First-principles data

r²SCAN predicts that a neutral P vacancy in Nb4CoP (space group P4/mcc) (24-atom cell) has an electronic DOS in a window of about ±0.4 eV centered on the Fermi energy of 0.928 states/eV per atom.
PBE gives a neutral V_Te center in HgCdSeTe (space group R3m, #160) (supercell size: 28 atoms) an average displacement of first-nearest-neighbor atoms away from the defect site of -0.430 Å and a largest displacement magnitude among host-lattice atoms of 0.830 Å.
MACE-MPA-0 (machine-learned potential) gives ordered Mg₀.₂₅Zn₀.₇₅O (space group Cmc2₁, #36) a formation enthalpy of -1.87 eV per atom.
r²SCAN gives Hf₉Si₉C₁₆P₂ (space group Cm, #8) (near configuration) (remark: doubtful) a pair interaction energy E_int (negative values indicate attraction) of 2.824 eV.
PBEsol predicts that a neutral Mg_Sn center in LiMgPtSn intermetallic (space group F4̄3m, #216) (supercell size: 32 atoms) has an electronic DOS in a window of about ±0.4 eV centered on the Fermi energy of 0.255 states/eV per atom.
PBEsol gives a (010) slab of InGaAlN₃ (indium gallium aluminum nitride) (space group Cm, #8) (6.5 Å thick) an ionisation energy of 5.55 eV.
PBE predicts that SiGe₃N₄O₂ (space group P1, #1) has a bulk modulus B0 of 87 GPa.
PBE predicts that rutile TiO₂(110) surface (space group P4₂/mnm, #136) (9.7 Å thick) has an electron affinity χ of 5.91 eV. In the lab, TiO2 (rutile, P42/mnm) shows an electron affinity of 4 eV (single crystal, derived from Au barrier height, assuming effective mass 9 m0, Au Schottky barrier).
PBEsol predicts that Y4MgZnS8 (space group F-43m) (remark: doubtful) has a static relative permittivity of 14.5.
PBEsol gives a (100) slab of NbWMoSi₆ (niobium tungsten molybdenum silicide) (space group Fmm2, #42) (4.6 Å thick) a work function Φ of 4.27 eV.
r²SCAN predicts that a Se_I center in BiTeI (space group P6₃mc, #186) (1/8 substitution) (remark: doubtful: the moment doesn't fit the electron count, so bands are partly filled on this k-mesh) has a net spin magnetic moment per cell of 0.889 μ_B and a largest single-site spin moment (m_max) of 0.212 μ_B.
MACE-MPA-0 (machine-learned potential) gives rutile ZnF2 (space group P42/mnm) a V/N of 12.3 A^3/atom. Experiment gives it a volume of 11.56 Å³/atom (diffraction).